Computed values

Task: estimate the DFT-LDA result for rock-salt GaN (space group Fm-3m) (+1.6% uniaxial strain along [111]).
Answer: theoretical smallest direct gap 3.006 eV
Experimentally, unstrained GaN (P63mc) has a band gap of 3.42 eV (direct).

Task: estimate the revPBE result for rhombohedral BePdF<sub>6</sub> (space group No. 148) ((0001) plane strained biaxially by -1.2%) (remark: doubtful).
Answer: mean electron mass 3.46 m_e

Q: What does GGA-PBE give for SiO2 (space group P6222) (+1.6% biaxial strain in the (10-10) plane, other dimensions held) (remark: doubtful)?
A: The hole mass (harmonic mean over directions) is 2.788 m_e and the energy relative to the unstrained cell is 6.371 meV/atom.

Task: estimate the DFT-LDA result for orthorhombic GeBi<sub>2</sub>Se<sub>2</sub>Te<sub>2</sub> (space group No. 44).
Answer: volume 30.0 Å³/atom

Q: What does r²SCAN give for a 2D sheet of Ga<sub>4</sub>SeS<sub>3</sub> (uniaxial strain ε<sub>yy</sub> = -0.8%, y in-plane and ⊥ shortest lattice vector)?
A: The energy relative to the unstrained cell is 0.592 meV/atom and the uniaxial stress, positive in tension is -0.694 N/m.

Task: estimate the GGA-PBEsol result for rhombohedral Ta<sub>7</sub>Fe<sub>6</sub> (space group No. 166).
Answer: density of states within about 0.4 eV of the Fermi level 1.072 states/eV per atom, spin polarisation near the Fermi level -12.07 % and largest spin moment on one atom 1.191 μB

Q: What does PET-OMAD-S (machine-learned potential) give for monoclinic Hf<sub>3</sub>ZrN<sub>4</sub> (space group No. 15)?
A: The volume is 11.5 Å³/atom.

Q: What does PBE+U give for AgCrS2 (space group R3m) (+2% biaxial strain in the (0001) plane)?
A: The largest spin moment on one atom is 3.325 μB, the energy relative to the unstrained cell is 5.038 meV/atom and the mean in-plane stress, positive in tension is 2.136 GPa.
When unstrained AgCrS2 (R3m) is measured, the ordered moment is 2.66 μB (for Cr, 1.5 K, neutron powder diffraction).

Task: estimate the PET-OMAD-S (machine-learned potential) result for antiperovskite Sc<sub>3</sub>BPb.
Answer: shear modulus (Hill average) 68.04 GPa, Young's modulus (Hill average) 159.0 GPa, elastic constant C11 191.1 GPa, elastic constant C12 24.24 GPa, elastic constant C44 59.35 GPa and Poisson's ratio (Hill average) 0.168

Task: estimate the GGA-PBEsol result for Ta2Nb3C5 (space group C2/m) (on the lattice of Ta2Nb3N5).
Answer: density of states within about 0.2 eV of the Fermi level 0.313 states/eV per atom

Task: estimate the r²SCAN result for trigonal PbSb<sub>2</sub>O<sub>6</sub> (lead metaantimonate) (space group No. 162).
Answer: volume 14.7 Å³/atom
Experimentally, it has a volume of 14.54 Å³/atom (diffraction).

Task: estimate the PBE+D3(BJ) result for Se (space group P3121).
Answer: lattice constant a 4.062 Å, lattice constant c 5.133 Å, density 5.363 g/cm³, mean distance to the nearest neighbour 2.444 Å and shortest distance from Se to another atom 2.444 Å
In experiments on Se (P3121), a = 4.366, c = 4.959 Å (hexagonal (hP3)) and the density is 4.8 g/cm³ (hexagonal, 300 K).

Task: estimate the LDA (VWN) result for tetragonal Pr<sub>2</sub>CuO<sub>4</sub> (praseodymium cuprate) (space group No. 139) (+3.6% shear, axes [100] and [001]).
Answer: density of states within about 0.2 eV of the Fermi level 2.574 states/eV per atom, spin polarisation near the Fermi level 97.36 % and largest spin moment on one atom 1.733 μB
Experimentally, unstrained Pr2CuO4 (I4/mmm) has an ordered moment of 0.4 μB (for Cu, neutron scattering).

Task: estimate the LDA+U result for hexagonal gadolinium(III) oxide (space group No. 164).
Answer: volume 13.6 Å³/atom
In experiments on Gd2O3 (Ia-3), the volume is 15.80 Å³/atom (293 K, diffraction).

Task: estimate the MS2 result for a 2D sheet of In<sub>3</sub>GaSe<sub>3</sub>S (both in-plane lattice constants changed by +1.5%) (remark: doubtful).
Answer: hole mass (harmonic mean over directions) 3.011 m_e

Task: estimate the SevenNet-l3i5+D3(BJ) (machine-learned potential) result for tetragonal La<sub>2</sub>CH<sub>2</sub> (space group No. 119) (under 4 GPa pressure).
Answer: volume 22.6 Å³/atom

Q: What does DFT-LDA give for tetragonal K<sub>2</sub>TaNbS<sub>6</sub> (space group No. 123)?
A: The elastic constant C44 is 30.81 GPa, the Poisson's ratio (Hill average) is 0.294, the longitudinal speed of sound in a polycrystal is 6.048 km/s, the transverse speed of sound in a polycrystal is 3.268 km/s and the elastic Debye temperature is 388.9 K.

Task: estimate the HSEsol result for fluorite-type ruthenium oxide.
Answer: theoretical smallest direct gap 2.996 eV

Q: What does GGA-PBE give for rhombohedral YGa<sub>3</sub>O<sub>6</sub> (space group No. 146) ((0001) plane strained biaxially by -3%)?
A: The mean in-plane stress, positive in tension is -12.10 GPa.

Q: What does GGA-PBEsol give for monoclinic NaNiO<sub>2</sub> (sodium nickel dioxide) (space group No. 14) ((001) plane strained biaxially by +3%)?
A: The lattice constant a is 5.565 Å, the lattice constant b is 3.096 Å, the lattice constant c is 4.955 Å, the density is 4.653 g/cm³, the mean distance to the nearest neighbour is 1.998 Å and the shortest distance from Na to its first shell of neighbours is 2.292 Å.
In the lab, unstrained NaNiO2 (monoclinic low-temperature form, C2/m) shows a density of 4.72 g/cm³.

Task: estimate the vdW-DF result for orthorhombic Sn<sub>2</sub>S<sub>3</sub>Se (space group No. 44) (+1.2% [100] uniaxial strain).
Answer: mean electron mass 0.42 m_e

Q: What does GGA-PBE give for trigonal K<sub>3</sub>S<sub>2</sub>O (space group No. 143) ((0001) plane strained biaxially by -0.8%)?
A: The energy relative to the unstrained cell is 0.510 meV/atom and the mean in-plane stress, positive in tension is -0.315 GPa.

Q: What does GGA-PBE give for orthorhombic CaZrRh<sub>2</sub>In<sub>10</sub> (space group No. 47) (-1.2% [001] uniaxial strain)?
A: The lattice constant a is 4.662 Å, the lattice constant b is 7.461 Å, the lattice constant c is 9.214 Å, the density is 7.696 g/cm³, the mean distance to the nearest neighbour is 2.880 Å and the shortest distance from Rh to its first shell of neighbours is 2.742 Å.

Q: What does LAK give for Pb3Ti2SnO9 (space group Pm) (+1.5% biaxial strain in the (001) plane)?
A: The volume is 13.8 Å³/atom.